Computed values

formula & space group & case & lab value & theory & average volume per atom [Å³/atom] \\
\hline
MnFe$_{2}$Si & R-3m & +0.75% isotropic strain within the (11-20) plane & unstrained MnFe2Si (Fm-3m): volume 10.92 Å³/atom (diffraction) & MACE-MPA-0 (machine-learned potential) & 11 \\
Y3ScCu4 & Im-3m & -1% biaxial strain in the (111) plane & - & DFT-PBE & 20 \\
GaAl$_{2}$Sb$_{3}$ & P3m1 & - & - & PBE+D3(BJ) & 29 \\
HgZnS$_{2}$ & R3m & P = 6 GPa & - & DFT (LDA) & 20 \\
InGaO$_{3}$ & Cm & uniaxial strain ∥ [010]: +0.75% & unstrained InGaO3 (P63/mmc): volume 11.42 Å³/atom (diffraction) & PET-OMat-S (machine-learned potential) & 13 \\
SnGe$_{2}$Si$_{5}$ & P3m1 & P = 6 GPa & - & DFT-PBEsol & 21 \\
Al$_{12}$Sb$_{3}$PAs$_{8}$ & Cm & +1% isotropic strain within the (001) plane & - & PET-OMAD-S (machine-learned potential) & 24 \\
CsMgF3 & Pm-3m & - & - & DFT-PBE & 15 \\